DFT results

AgS<sub>3</sub>O<sub>10</sub> (C2/c) by r2SCAN => mean atomic volume 14.4 Å³/atom
KSnPS4 (P21) by r2SCAN => mean atomic volume 26.2 Å³/atom; vs experiment: KSnPS4 (P21/c): volume = 24.97 Å³/atom (100 K, diffraction)